Formula & Space group & System & Functional & Result & experiment \\
\hline
FeC2N2S2 & P-1 & +1.6% biaxial strain in the (001) plane & HSE06 hybrid DFT & highest spin magnetic moment among all atomic sites 1.741 μ_B & unstrained FeC2N2S2 (C2/m): ordered moment = 4.95 μB (for Fe, 10 K, neutron powder diffraction) \\
tetragonal In₂PAs & P-4m2, no. 115 & +2.4% biaxial strain in the (001) plane & DFT (PBEsol) & softest optical mode frequency at q = 0 (negative if unstable) 54.85 1/cm & - \\
Sr2RuSnO6 & P4/mmm & - & vdW-DF-cx & DOS near E_F (about ±0.2 eV) 0.455 states/eV per atom; highest spin magnetic moment among all atomic sites 0.000 μ_B & - \\
Co2FeAl & Fm-3m & - & DFT (PBE) & lattice parameter a 5.697 angstrom; mass per unit volume 7.211 g/cm³; mean NN distance 2.467 angstrom & a = 5.73 Å (bulk) \\